alpha-cesium antimony chloride (No. 164) was studied in hybrid DFT (HSE06), where its volume equals 35.2 Å³ per atom. When Cs3Sb2Cl9 (P321) is measured, the volume is 33.68 Å³/atom (diffraction). NbZn$_{2}$Al (No. 123) was studied in r2SCAN+SOC, where its density of states within about 0.2 eV of the Fermi level equals 0.216 states/eV per atom and its mean Fermi velocity equals 7.101 10⁵ m/s. Within DFT (r2SCAN), BaSrAgBi (No. 216) (at 6 gigapascals) is found to have a lowest optical phonon at the zone centre (negative if imaginary) of 68.26 cm⁻¹. Within DFT (r2SCAN), InGaAl2Sb2As2 (Cm) is found to have a lowest optical phonon at the zone centre (negative if imaginary) of 41.52 cm⁻¹. Within DFT (r2SCAN), HfAlC2 (P4/mmm) (-1.2% uniaxial strain along [001]) (remark: without LO-TO splitting) is found to have a highest zone-center phonon of 693 cm⁻¹. La$_{3}$In$_{2}$Ga (No. 164) (uniaxially strained by +0.75% along [11-20]) was studied in DFT (PBEsol), where its volume equals 28.3 Å³ per atom. Within DFT-LDA, In$_{5}$GaP$_{4}$Sb$_{2}$ (No. 21) (uniaxially strained by +1% along [010]) is found to have an energy relative to the unstrained cell of 0.441 meV/atom and a uniaxial stress, positive in tension of 0.522 GPa. zinc-blende beryllium selenide (No. 216) (biaxially strained by -2.4% in the (111) plane) was studied in hybrid DFT (HSE06), where its volume equals 16.4 Å³ per atom. Within DFT-LDA, InHOSe (P21/m) (remark: doubtful: it includes the strain energy of another functional's geometry) is found to have a formation energy of -1.09 eV per atom. Sc$_{2}$As (No. 129) was studied in DFT-LDA, where its volume equals 18.6 Å³ per atom. Within DFT (PBEsol), ordered Mg$_{0.25}$Cd$_{0.5}$Zn$_{0.25}$O (No. 160) is found to have a shear modulus (Hill average) of 22.96 GPa, a Young's modulus (Hill average) of 64.49 GPa, an elastic constant C11 of 145.9 GPa, an elastic constant C12 of 85.88 GPa, an elastic constant C13 of 88.52 GPa and an elastic constant C33 of 210.1 GPa. ordered Ga$_{0.5}$Al$_{0.25}$In$_{0.25}$P (No. 8) was studied in DFT-LDA, where its formation energy equals -0.24 eV per atom. Z-phase TaCrN (No. 129) was studied in OFR2, where its formation energy equals -0.90 eV per atom. Sr$_{2}$MgZr$_{3}$N$_{6}$ (No. 12) was studied in DFT (r2SCAN), where its mean distance from Sr to its 6 nearest neighbours equals 2.574 Å and its mean distance from Mg to its 6 nearest neighbours equals 2.490 Å. GaAlB2N4 (Pm) (-1.5% biaxial strain in the (010) plane) was studied in DFT (r2SCAN), where its energy relative to the unstrained cell equals 8.462 meV/atom and its mean in-plane stress, positive in tension equals -10.76 GPa. Within DFT-LDA, SrRhGa (No. 129) (biaxially strained by +1.5% in the (001) plane) is found to have a volume of 22.6 Å³ per atom. Within DFT (r2SCAN), MgZr$_{2}$Rh (No. 99) is found to have a resistivity from phonons at 300 K (in the basal plane) of 18.05 μΩ cm, a resistivity from phonons at 300 K (along c) of 21.88 μΩ cm, an electron-phonon coupling constant λ of 0.221 and an electrons' mean free path at 300 K of 11.96 nm. HfMoS4 (C2/c) was studied in DFT-LDA (remark: doubtful: it includes the strain energy of another functional's geometry), where its formation energy equals -1.17 eV per atom. Within hybrid DFT (HSE06), Zr$_{3}$Nb$_{2}$WN$_{6}$ (No. 156) is found to have a density of states within about 0.4 eV of the Fermi level of 0.279 states/eV per atom. Within PET-MAD-S 1.6 (machine-learned potential), NaBaTeF (No. 129) is found to have a bulk modulus of 32 GPa. Within PET-OMAD-S (machine-learned potential), ordered Sr$_{0.25}$Ca$_{0.75}$F$_{2}$ (No. 221) is found to have a mean lattice thermal conductivity at 300 K of 4.712 W/(m K) and a mean lattice thermal conductivity at 300 K with a single isotope of each element of 4.722 W/(m K). Within HLE16, NaCd$_{2}$InSe$_{2}$S$_{2}$ (No. 42) is found to have a calculated band gap of 2.35 eV. bct Si (I4/mmm) (at 2 GPa) was studied in GW (G₀W₀@r2SCAN), where its calculated band gap equals 0.75 eV. Measurements on Si (phase not stated) at ambient pressure find a band gap of 1.12 eV (near room temperature). Pb$_{5}$Sn$_{2}$S$_{5}$Se$_{2}$ (No. 160) was studied in DFT (r2SCAN), where its lowest optical phonon at the zone centre (negative if imaginary) equals -32.70 cm⁻¹. Within DFT (r2SCAN), calcium ferrite-type strontium indate (uniaxially strained by +2.4% along [001]) is found to have a volume of 13.4 Å³ per atom. In the lab, unstrained SrIn2O4 (Pnma) shows a volume of 13.10 Å³/atom (diffraction). Within EV93, Mg7HgO8 (Cmmm) is found to have a mean electronic relative permittivity of 3.765 and a long-wavelength refractive index (mean over directions) of 1.940. Al2 Lu1 O6 Y1 (R-3, #148) was studied in SevenNet-l3i5 (machine-learned potential), where its bulk modulus equals 143 GPa. Within revM11, Sr$_{2}$CdSb$_{2}$ (No. 36) (uniaxially strained by -1% along [001]) is found to have a calculated band gap of 5.16 eV. Within M06-SX, B2 IrAl is found to have a density of states within about 0.2 eV of the Fermi level of 0.121 states/eV per atom. CsTcF$_{6}$ (No. 225) was studied in DFT (PBEsol), where its volume equals 28.4 Å³ per atom. FrCdCl3 (Pm-3m) (+0.75% shear strain between [110] and [001]) was studied in SG4 (remark: without LO-TO splitting), where its highest zone-center phonon equals 221 cm⁻¹. Within DFT (r2SCAN), Ta$_{2}$RhCu (No. 123) is found to have a formation energy of -0.14 eV per atom.